DFT results

CaMg3O2S2 (space group C2, No. 5)
functional: r²SCAN
volume: 16.8 Å³ per atom

half-Heusler ScPtSn
functional: r²SCAN
volume: 21.7 Å³ per atom
measured: ScPtSn (P-62c): volume 19.13 Å³/atom (diffraction)

NbVPd8 (space group Cmmm)
functional: HSE
volume: 14.9 Å³ per atom

YPd (space group Cmcm)
functional: SevenNet-l3i5 (machine-learned potential)
volume: 22.7 Å³ per atom

ZrNb2CN2 (space group I4/mmm)
functional: r²SCAN
volume: 11.4 Å³ per atom

BeHg2STe2 (space group P3m1, No. 156)
functional: GGA-PBEsol
volume: 27.4 Å³ per atom

HfScCo (space group Ima2, No. 46)
functional: r2SCAN+SOC
volume: 18.0 Å³ per atom

Cs2SeCl4Br2 (space group I4/mmm, No. 139), +1.5% equibiaxial strain in (001)
functional: GGA-PBEsol
volume: 31.8 Å³ per atom

ZrNb3C4 (space group Pmmm, No. 47)
functional: HSEsol
volume: 11.3 Å³ per atom

rhombohedral Bi2Te3 (space group R-3m), -1.2% uniaxial strain along [1-100]
functional: GFN1-xTB (tight binding)
volume: 30.2 Å³ per atom
measured: unstrained Bi2Te3 (R-3m): volume 33.95 Å³/atom (diffraction)

Rb2SnMg2Te4 (space group C2/m, No. 12)
functional: HSE
volume: 36.7 Å³ per atom

ordered Zn0.5Cd0.25Hg0.25S0.75Se0.25 (space group Amm2, No. 38), +1.5% equibiaxial strain in (100)
functional: Stillinger-Weber (force field)
volume: 23.5 Å³ per atom